Simulation summary

Formula & Space group & Case & Theory & Remark & WF [eV] & experiment \\
\hline
HfVN2 & P-6m2 & (11-20) face, film thickness 8.8 Å & r²SCAN & - & 3.93 & - \\
CoNiSi4 & - & (11-20) film, about 9 Å thick ({110} on the underlying cubic axes), with Pt for the outermost Co & GGA-PBE & - & 4.85 & - \\
InGaSe3 & - & Pb_In defect in a sheet, x_Pb = 25% & rev-vdW-DF2 & doubtful & 5.66 & - \\
Ge4H & - & sheet, H → Cl in the outermost H layer & GGA-PBEsol & - & 5.87 & - \\
TiBr3 & - & Pb substituting for Ti in a sheet, 1 in 8 & GGA-PBEsol & - & 5.06 & - \\
KIn2Ga2 & I4/mmm & (100) face, film thickness 9.2 Å & GGA-PBE & - & 3.51 & - \\
NbWGe2Si2 & - & (100) film, ≈12-Å-thick layer with the outermost Ge substituted by V, indices in the ordered crystal's lattice basis & rev-vdW-DF2 & - & 4.29 & - \\
2H-NbS2 & - & sheet, number of layers: 2 & LDA & - & 6.32 & - \\
3R graphite (C) & - & sheet, layer number N = 1 & r²SCAN & doubtful & 4.30 & C (graphene monolayer, P63/mmc): work function = 4.4 eV (monolayer, UPS) \\
Li2CaSi & P4/mmm & (110) face, film thickness 10.0 Å & GGA-PBE & - & 3.20 & - \\
WTe2 & - & Bi_W defect in a sheet, in-plane strain εxx = εyy = -0.75%, 8.33% Bi & WC & - & 4.31 & - \\
Ni2B & I4/mcm & (101) face, film thickness 6.5 Å & GGA-PBE & - & 4.85 & - \\
TiO & - & (11-20) film, thickness t ≈ 8 Å & rVV10 & - & 4.09 & - \\
PdNiIn3 & P3m1 & (11-20) face, film thickness 6.7 Å & r²SCAN & - & 4.40 & - \\
bct Sn & I4/mmm & (100) surface, 6.0 Å film & GGA-PBE & - & 3.93 & Sn (I41/amd): work function = 4.4 eV ((100) face) \\
Fe3C & - & (100) film, about 8 Å thick, with Os for the outermost Fe & revPBE & - & 4.73 & - \\
Zr6CN5 & C2/m & (100) face, film thickness 4.9 Å & optB86b-vdW & - & 3.18 & - \\
MoP2 & Cmc21 & (010) face, film thickness 22.3 Å & GGA-PBE & - & 4.91 & - \\
InSbTe3 & R3m & sheet, 3 layers & LDA & doubtful & 4.83 & - \\
BaSi & Cmcm & (001) face, film thickness 6.1 Å & PBE+D3(BJ) & - & 2.64 & - \\
ordered As2S1.5Se1.5 & - & As_S^0 defect (site 2 of 3) in a sheet, supercell of 30 atoms & RPBE+D3 & doubtful & 4.98 & - \\
hcp Al & P63/mmc & (10-10) face, film thickness 12.4 Å & GGA-PBEsol & - & 4.33 & Al (α-Al, fcc, Fm-3m): work function = 4.28 eV \\
TiCoSi4 & Amm2 & (010) surface, 5.2 Å film & GGA-PBEsol & doubtful: the cell's symmetry or starting geometry may have kept it from a lower structure & 4.53 & - \\
α-NiS & P63/mmc & (11-20) face, film thickness 3.4 Å & r²SCAN & - & 5.08 & - \\
InAuPdSn & P3m1 & (11-20) surface, 4.2 Å film & GGA-PBEsol & - & 4.34 & - \\
ordered Ta0.5Nb0.5N & P-6m2 & (11-20) face, film thickness 7.4 Å & GGA-PBEsol & - & 4.11 & - \\
MoAs2 & C2/m & (100) face, film thickness 7.9 Å & r²SCAN & - & 4.59 & - \\
Rh & - & (0001) film, about 11 Å thick, with Pd for the outermost Rh & GGA-PBE & - & 5.10 & - \\
D024 HfPd3 & P63/mmc & (0001) face, film thickness 20.9 Å & GGA-PBE & - & 4.80 & - \\
RuPd2NiGe2 & P-4m2 & (001) face, film thickness 6.4 Å & r²SCAN & - & 4.71 & - \\
NbSe2 & P63/mmc & sheet, layer number N = 1 & GGA-PBE & - & 5.51 & NbSe2 (P63/mmc): work function = 5.9 eV \\
η-AuSn4 & Ccce & (110) face, film thickness 5.8 Å & GGA-PBE & - & 4.19 & - \\